Calculated properties

* Sr3Cu2RhO9 [P-3m1]: r2SCAN largest spin moment within a sphere 1.25 μB
* triclinic FeIn<sub>2</sub>Te<sub>3</sub>Se [P1, No. 1]: r2SCAN+rVV10 largest spin moment within a sphere 3.29 μB
* cubic EuPd<sub>3</sub> [Pm-3m, No. 221]: r2SCAN largest spin moment within a sphere 6.49 μB
* double perovskite Mn<sub>2</sub>CrSbO<sub>6</sub>: r2SCAN+U largest spin moment within a sphere 4.21 μB, best other order less best altermagnet -2.6 meV per magnetic atom [observed: ordered moment 4.8 μB (for Mn, 2 K, neutron powder diffraction)]
* orthorhombic BaGdAgSe<sub>3</sub> [Cmcm, No. 63]: r2SCAN+rVV10 largest spin moment within a sphere 6.99 μB, best other order less best altermagnet -0.6 meV per magnetic atom
* trigonal LaFePoO<sub>6</sub> [P-31c, No. 163]: r2SCAN+U largest spin moment within a sphere 4.02 μB
* orthorhombic NbMoCo<sub>6</sub> [Pmm2, No. 25]: r2SCAN largest spin moment within a sphere 1.69 μB
* orthorhombic Li<sub>2</sub>AgRhF<sub>8</sub> [Cmmm, No. 65]: r2SCAN largest spin moment within a sphere 0.58 μB